First-principles data

Q: What does PET-OMat-S (machine-learned potential) give for TaPt2Ni (Pmmn, No. 59)?
A: The B_0 is 247 GPa.

Q: What does DFT-HSE06 give for Nb2MoN3 (P-6m2, No. 187)?
A: The density of states within about 0.4 eV of the Fermi energy is 0.310 states/eV per atom.

Task: estimate the DFT-HSE06 result for RbTlS5 (Cm).
Answer: calculated largest energy gap near the Fermi level 2.539 eV and calculated ε(lowest unoccupied) − ε(highest occupied) 2.539 eV

Task: estimate the BEEF-vdW result for substitutional Sn on the Pd site in Pd2In3 (P-3m1, No. 164) (on 1 of 12 sublattice sites) (remark: doubtful).
Answer: density of states within about 0.4 eV of the Fermi energy 0.273 states/eV per atom

Q: What does DFT (LDA) give for Mg5HfAu6 (100) (C2/m, No. 12) (13.9-Å-thick slab)?
A: The density of states within about 0.2 eV of the Fermi energy is 0.397 states/eV per atom.

Q: What does DFT-r2SCAN give for ZrTi4Co (P4/mmm)?
A: The density of states within about 0.4 eV of the Fermi energy is 1.060 states/eV per atom, the near-E_F spin polarization is 1.72 % and the largest local magnetic moment (spin contribution) is 1.205 μ_B.

Task: estimate the DFT-r2SCAN result for ordered Mg0.2Cd0.8Se0.4Te0.6 (11-20) (R3m, No. 160) (6.7-Å-thick slab).
Answer: surface energy 0.3 J/m2

Task: estimate the DFT-PBEsol result for a neutral Co antisite on the Mo site in MoCo3 (I4/mmm, No. 139) (simulation box of 32 atoms).
Answer: density of states within about 0.4 eV of the Fermi energy 1.208 states/eV per atom, near-E_F spin polarization -18.81 %, M_tot per cell 17.25 μ_B and largest local magnetic moment (spin contribution) 1.500 μ_B

Q: What does HSE03 give for Sc5HfN6 (010) (C2/m, No. 12) (14.2-Å-thick slab)?
A: The density of states within about 0.2 eV of the Fermi energy is 0.173 states/eV per atom.

Task: estimate the optB88-vdW result for a sheet of Ag2CrBr6 (R-3) (2 layers) (remark: doubtful).
Answer: E_vac − E_F 6.4 eV

Task: estimate the DFT-r2SCAN result for a neutral vacant Al site (site 5 of 5) in ordered AlAs0.4Sb0.6 (R3m, No. 160) (simulation box of 40 atoms) (remark: doubtful: the moment doesn't fit the electron count, so bands are partly filled on this k-mesh).
Answer: M_tot per cell 1.166 μ_B and largest local magnetic moment (spin contribution) 0.379 μ_B

Q: What does SG4 give for CuGa2AsSe2 (Cmc21, No. 36) (remark: doubtful: it includes the strain energy of another functional's geometry)?
A: The enthalpy of formation is -0.3 eV/atom.

Q: What does DFT-HSE06 give for Ni4Au2CuAg2 (C2/m, No. 12) (remark: doubtful: it includes the strain energy of another functional's geometry)?
A: The ΔE_mix vs. C2/m Ni4Au2Ag3 and C2/m Ni4Au2Cu3 is 7.059 meV atom⁻¹.

Task: estimate the DFT (LDA) result for substitutional Ga on the Pt site (site 2 of 5) in Pt5Cu7 (P3m1, No. 156) (x_Ga = 6.67%).
Answer: density of states within about 0.4 eV of the Fermi energy 0.486 states/eV per atom

Task: estimate the HISS result for a thin film exposing the (11-20) face of MgTi3O6 (thickness: approx. 8 Å, indexing: ordered cell, substitution: C for outermost O).
Answer: calculated E_gap 1.2 eV

Q: What does DFT-HSE06 give for the (110) surface of RhInBi (F-43m) (16.0 Å film)?
A: The density of states within about 0.2 eV of the Fermi energy is 0.383 states/eV per atom.

Task: estimate the vdW-DF3-opt2 result for RuB (Immm, No. 71).
Answer: density of states within about 0.2 eV of the Fermi energy 0.307 states/eV per atom and average Fermi velocity 6.184 10⁵ m/s

Task: estimate the DFT-r2SCAN result for Cu2HgGeSe3Te (Amm2, No. 38).
Answer: volume per atom 25 Å3/atom

Q: What does r2SCAN+D3(BJ)-ATM give for the (11-20) surface of CdZn3Se2Te2 (P3m1) (8.4 Å film)?
A: The IP is 5.7 eV.

Q: What does MS-B86bl give for a neutral vacant Si site (3-fold site) in YAlSi2 (P-3m1, No. 164) (simulation box of 32 atoms) (remark: doubtful)?
A: The density of states within about 0.4 eV of the Fermi energy is 0.237 states/eV per atom.

Task: estimate the DFT-HSE06 result for a neutral Mo-on-W antisite (14-fold site) in TaW2Mo (P4mm) (32-atom cell).
Answer: density of states within about 0.4 eV of the Fermi energy 0.360 states/eV per atom

Task: estimate the DFT-PBEsol result for a neutral Se antisite on the Bi site (site 2 of 2) in Bi2Se3 (P21/m, No. 11) (simulation box of 40 atoms) (remark: doubtful).
Answer: calculated largest energy gap near the Fermi level 0.405 eV
Measurements on undoped Bi2Se3 (trigonal layered, R-3m) find a band gap of 0.2 eV (optical measurement).

Q: What does DFT-HSE06 give for substitutional Ga on the Al site in ScAl2Si (P4/mmm, No. 123) (on 1 of 16 sublattice sites)?
A: The substitution energy E_sub is -0.1 eV.

Task: estimate the BEEF-vdW result for IrAu8 (I4/mmm) (remark: doubtful: it includes the strain energy of another functional's geometry).
Answer: enthalpy of formation 0.2 eV/atom

Q: What does EAM (force field) give for Fe4Pt3Ni (C2/m, No. 12)?
A: The B_0 is 185 GPa.

Task: estimate the PBEsol+DMFT result for CrP2 (C2/m).
Answer: largest persistent d-electron local moment in the paramagnet 0.110 μ_B, largest instantaneous d-electron local moment 1.835 μ_B and quasiparticle mass enhancement 1.159

Task: estimate the MACE-MPA-0 (machine-learned potential) result for BaNi2Si (11-20) (R-3m, No. 166) (12.0-Å-thick slab).
Answer: surface energy 1.0 J/m2

Q: What does DFT-PBEsol give for Fe3Pt (0001) (P63/mmc, No. 194) (10.6-Å-thick slab) (remark: doubtful)?
A: The near-E_F spin polarization is -41.60 %.

Task: estimate the DFT-PBEsol result for Ta2NbO6 (P42/mnm, No. 136).
Answer: lowest Γ-point phonon frequency excluding acoustic modes (imaginary reported as negative) 40.01 1/cm

Q: What does DFT-HSE06 give for YScInN3 (100) (P4/nmm, No. 129) (8.3-Å-thick slab)?
A: The calculated E_gap is 0.6 eV.

Q: What does rev-vdW-DF2 give for substitutional Ba on the Zr site in 1T-ZrTe2 (on 1 of 9 sublattice sites)?
A: The density of states within about 0.4 eV of the Fermi energy is 0.355 states/eV per atom.

Task: estimate the revTPSS result for SiO2 (R32, No. 155).
Answer: volume per atom 16 Å3/atom
In experiments on SiO2 (P3121), the volume is 12.62 Å³/atom (diffraction).